First-principles data

* intermetallic W3Ag (space group P2/m), +3% biaxial strain in the (010) plane: AM05 DOS within ~0.2 eV of E_F 0.679 states/eV per atom, elastic strain energy 36.07 meV/atom, average in-plane stress (σ_xx + σ_yy)/2 (tensile > 0) 11.40 GPa
* SnMgO2 (tin magnesium oxide), 2D sheet, +1% biaxial strain in its plane: r2SCAN electron effective mass m* 0.74 m0
* Tl2VI6O18 (space group P-1): r2SCAN magnetic moment 0.04 μB/atom
* TiO2(B) (space group C2/m): MACE-MPA-0 (machine-learned potential) volume per atom 12.3 A^3/atom [lab value: TiO2 (P42/mnm): volume = 10.41 Å³/atom (diffraction)]
* altaite (lead(II) telluride): LDA volume per atom 32.6 A^3/atom [lab value: volume = 33.73 Å³/atom (diffraction)]
* Cu2Mn2AsSb (space group P4mm): PBEsol volume per atom 14.9 A^3/atom
* PtAu (space group R-3m): rSCAN DOS within ~0.4 eV of E_F 0.562 states/eV per atom
* LaScBiAlO6 (space group R3), +3.6% shear strain between [11-20] and [1-100]: PBE elastic strain energy 3.919 meV/atom, τ 2.595 GPa
* ScNbAs2 (scandium niobium arsenide) (space group P-6m2): LDA E_f -1.01 eV per atom
* In2CO (space group P4/mmm), -2% biaxial strain in the (001) plane: MACE-MPA-0 (machine-learned potential) elastic strain energy 7.248 meV/atom, average in-plane stress (σ_xx + σ_yy)/2 (tensile > 0) -4.587 GPa
* Mg2InAlO5 (magnesium indium aluminum oxide) (space group P63/mmc): MACE-MPA-0 (machine-learned potential) (remark: without LO-TO splitting) highest-frequency Γ mode without LO–TO splitting 699 cm-1
* InAlS3 (space group Cm): PBE+D3(BJ) frequency of the lowest Γ-point optical mode (negative values denote imaginary frequencies) 43.49 cm-1, mean clamped-ion dielectric constant 6.752, orientationally averaged refractive index in the long-wavelength limit 2.599